Simulation summary

HfTi₂Si₂ (P4/mbm, No. 127)
functional: r²SCAN
remark: metallic, and in good metals electrons carry most of the heat
bulk over shear modulus: 1.40
longitudinal sound speed: 6.51 km/s
transverse sound speed: 3.94 km/s
mean sound speed: 4.36 km/s
Debye temperature: 514 K
minimum lattice thermal conductivity: 1.3 W/(m K)

Ag₂HgSnTe₃S (Cm, No. 8)
functional: r2SCAN+rVV10
bulk over shear modulus: 3.16
longitudinal sound speed: 2.97 km/s
transverse sound speed: 1.40 km/s
mean sound speed: 1.58 km/s
Debye temperature: 150 K
minimum lattice thermal conductivity: 0.33 W/(m K)

NbMoS4 (Pm)
functional: r2SCAN+rVV10
bulk over shear modulus: 1.49
longitudinal sound speed: 4.71 km/s
transverse sound speed: 2.80 km/s
mean sound speed: 3.10 km/s
Debye temperature: 348 K
minimum lattice thermal conductivity: 0.82 W/(m K)

ScHf (Pmmn, No. 59)
functional: r²SCAN
remark: metallic, and in good metals electrons carry most of the heat
bulk over shear modulus: 1.80
longitudinal sound speed: 4.19 km/s
transverse sound speed: 2.37 km/s
mean sound speed: 2.63 km/s
Debye temperature: 275 K
minimum lattice thermal conductivity: 0.61 W/(m K)

Ca₂GaN (Cmcm, No. 63)
functional: r²SCAN
remark: metallic, and in good metals electrons carry most of the heat
bulk over shear modulus: 1.49
longitudinal sound speed: 5.38 km/s
transverse sound speed: 3.20 km/s
mean sound speed: 3.55 km/s
Debye temperature: 387 K
minimum lattice thermal conductivity: 0.88 W/(m K)

Te (R-3m)
functional: r2SCAN+rVV10
bulk over shear modulus: 1.94
longitudinal sound speed: 2.59 km/s
transverse sound speed: 1.43 km/s
mean sound speed: 1.59 km/s
Debye temperature: 146 K
minimum lattice thermal conductivity: 0.29 W/(m K)
expt.: Te (P3121): longitudinal speed of sound 2610 m/s, or 2.61 km/s; Te (P3221): transverse speed of sound 1.41 km/s (polycrystal, 98% dense, ultrasonic pulse-echo); Te (trigonal, P3121): Debye temperature 153 K

ZnInAlSe₄ (I4̄, No. 82)
functional: r2SCAN+rVV10
bulk over shear modulus: 1.81
longitudinal sound speed: 3.93 km/s
transverse sound speed: 2.21 km/s
mean sound speed: 2.46 km/s
Debye temperature: 250 K
minimum lattice thermal conductivity: 0.54 W/(m K)

Na₂ZnB₆O₁₁ (C2/c, No. 15)
functional: r²SCAN
bulk over shear modulus: 3.13
longitudinal sound speed: 5.59 km/s
transverse sound speed: 2.64 km/s
mean sound speed: 2.98 km/s
Debye temperature: 405 K
minimum lattice thermal conductivity: 1.3 W/(m K)

Li₂ZnGe (F4̄3m, No. 216)
functional: r²SCAN
bulk over shear modulus: 1.15
longitudinal sound speed: 5.22 km/s
transverse sound speed: 3.31 km/s
mean sound speed: 3.65 km/s
Debye temperature: 448 K
minimum lattice thermal conductivity: 1.1 W/(m K)

Y₂Pt₄In₃Si (P4̄m2, No. 115)
functional: r²SCAN
remark: metallic, and in good metals electrons carry most of the heat
bulk over shear modulus: 4.72
longitudinal sound speed: 3.82 km/s
transverse sound speed: 1.55 km/s
mean sound speed: 1.76 km/s
Debye temperature: 191 K
minimum lattice thermal conductivity: 0.51 W/(m K)

MgZnPtO₄ (Imma, No. 74)
functional: r²SCAN
bulk over shear modulus: 2.49
longitudinal sound speed: 5.76 km/s
transverse sound speed: 2.95 km/s
mean sound speed: 3.30 km/s
Debye temperature: 442 K
minimum lattice thermal conductivity: 1.3 W/(m K)

Mg₂Ir₂Ga (P4/mbm, No. 127)
functional: r²SCAN
remark: metallic, and in good metals electrons carry most of the heat
bulk over shear modulus: 2.31
longitudinal sound speed: 4.58 km/s
transverse sound speed: 2.40 km/s
mean sound speed: 2.69 km/s
Debye temperature: 313 K
minimum lattice thermal conductivity: 0.80 W/(m K)

NbFe₅ (F4̄3m, No. 216)
functional: r²SCAN
remark: metallic, and in good metals electrons carry most of the heat
bulk over shear modulus: 1.73
longitudinal sound speed: 6.16 km/s
transverse sound speed: 3.52 km/s
mean sound speed: 3.91 km/s
Debye temperature: 497 K
minimum lattice thermal conductivity: 1.3 W/(m K)

Ca₂ZnBiSb (Cmc2₁, No. 36)
functional: r2SCAN+rVV10
bulk over shear modulus: 1.56
longitudinal sound speed: 3.67 km/s
transverse sound speed: 2.16 km/s
mean sound speed: 2.39 km/s
Debye temperature: 234 K
minimum lattice thermal conductivity: 0.48 W/(m K)

CaSc2Mg (P4mm)
functional: r²SCAN
remark: metallic, and in good metals electrons carry most of the heat
bulk over shear modulus: 1.87
longitudinal sound speed: 5.34 km/s
transverse sound speed: 2.98 km/s
mean sound speed: 3.32 km/s
Debye temperature: 326 K
minimum lattice thermal conductivity: 0.68 W/(m K)

LaAuS₂ (Pc, No. 7)
functional: r2SCAN+rVV10
bulk over shear modulus: 3.52
longitudinal sound speed: 2.91 km/s
transverse sound speed: 1.32 km/s
mean sound speed: 1.49 km/s
Debye temperature: 146 K
minimum lattice thermal conductivity: 0.34 W/(m K)